SevenNet-0 (machine-learned potential) predicts that MnFePt3Ni3 in C2/m has an enthalpy of formation of -0.17 eV per atom.

HSE06+D3(BJ) gives arsenic(II) sulfide (AsS) in C2/c, #15 (remark: doubtful: it includes the strain energy of another functional's geometry) an enthalpy of formation of -0.18 eV per atom. As measured, it has a formation enthalpy of -33.6 kJ/mol (at 298 K, by fluorine bomb calorimetry).

PET-OMAD-S (machine-learned potential) gives Sr2Se3 in P-1 an enthalpy of formation of -1.57 eV per atom.

HSE06 hybrid DFT predicts that YAu2Al in Fm-3m, #225 has an enthalpy of formation of -0.75 eV per atom.

PBEsol+D3(BJ) predicts that ZnBi2O4 in C2/m, #12 (remark: doubtful: it includes the strain energy of another functional's geometry) has an enthalpy of formation of -1.21 eV per atom.

RPA@PBEsol gives RuNiAl2 in P4/mmm, #123 (remark: doubtful: it includes the strain energy of another functional's geometry) an enthalpy of formation of -0.67 eV per atom.

PET-OMat-S (machine-learned potential) predicts that Ta2Nb2GeP7 in P1, #1 has an enthalpy of formation of -0.57 eV per atom.

SevenNet-0 (machine-learned potential) predicts that Mg2In3GaO8 in R-3m has an enthalpy of formation of -1.95 eV per atom.

DFT (PBEsol) predicts that AgAlSiS4 in C2, #5 has an enthalpy of formation of -0.68 eV per atom.

r²SCAN+SOC gives ZrTa2W8 in C2/m (remark: doubtful: it includes the strain energy of another functional's geometry) an enthalpy of formation of -0.01 eV per atom.

DFT (PBEsol) predicts that B2 TiPt in Pm-3m has an enthalpy of formation of -0.78 eV per atom.

DFT (PBEsol) predicts that strontium orthovanadate (Sr3V2O8) in C2, #5 has an enthalpy of formation of -2.96 eV per atom.

HSE06 hybrid DFT predicts that Pb4ZnS4Se in R3m, #160 has an enthalpy of formation of -0.53 eV per atom.

PET-OMat-S (machine-learned potential) predicts that MnPt7 in I4/mmm, #139 has an enthalpy of formation of -0.19 eV per atom.

PET-OMat-S (machine-learned potential) predicts that Ag3C in P6322 has an enthalpy of formation of 0.93 eV per atom.

PET-MAD-S 1.6 (machine-learned potential) predicts that SnGe3C6 in Imm2 has an enthalpy of formation of 0.80 eV per atom.

MACE-MPA-0 (machine-learned potential) predicts that RuPd4CoSi3 in Amm2, #38 has an enthalpy of formation of -0.55 eV per atom.

r²SCAN+rVV10 gives carbon diselenide (CSe2) in Pbcn, #60 (remark: doubtful: it includes the strain energy of another functional's geometry) an enthalpy of formation of 0.70 eV per atom.

PET-OMat-S (machine-learned potential) gives Ti2TaMoRh2 in P4mm, #99 an enthalpy of formation of -0.38 eV per atom.

DFT (PBEsol) gives Cu2HgSiSSe3 in Cm, #8 an enthalpy of formation of -0.32 eV per atom.

r2SCAN meta-GGA predicts that AsTaO4 in Cmc21, #36 has an enthalpy of formation of -2.26 eV per atom.

PET-OMat-S (machine-learned potential) predicts that In2Al6As7Bi in P3m1, #156 has an enthalpy of formation of -0.32 eV per atom.

SCAN predicts that lanthanum orthoantimonate (LaSbO4) in I41/a, #88 (remark: doubtful: it includes the strain energy of another functional's geometry) has an enthalpy of formation of -2.60 eV per atom.

PET-OMat-S (machine-learned potential) gives PtPd2Tl in P4/mmm, #123 an enthalpy of formation of -0.14 eV per atom.

DFT-LDA gives NaTlBr2Cl2 in Cm, #8 (remark: doubtful: it includes the strain energy of another functional's geometry) an enthalpy of formation of -1.18 eV per atom.

r2SCAN meta-GGA predicts that CdBe7S5Se3 in P3m1, #156 has an enthalpy of formation of -1.00 eV per atom.

DFT (PBEsol) gives IrPdSi in P4/nmm, #129 an enthalpy of formation of -0.37 eV per atom.

vdW-DF predicts that Ag12In3Sn in P4/mmm, #123 has an enthalpy of formation of 0.01 eV per atom.

DFT (PBEsol) predicts that MnGa2Al6 in P-62m, #189 (P-62m order with 67% unlike pairs) (remark: not the ground state; doubtful) has an enthalpy of formation of 0.00 eV per atom.

HSE06 hybrid DFT predicts that GeSb in Pmna has an enthalpy of formation of 0.31 eV per atom.

r2SCAN meta-GGA gives ordered Mg0.2Cd0.4Hg0.4Te in C2/m, #12 an enthalpy of formation of -0.35 eV per atom.

DFT-LDA predicts that ReWSe4 in P-3m1, #164 (remark: doubtful: it includes the strain energy of another functional's geometry) has an enthalpy of formation of -0.35 eV per atom.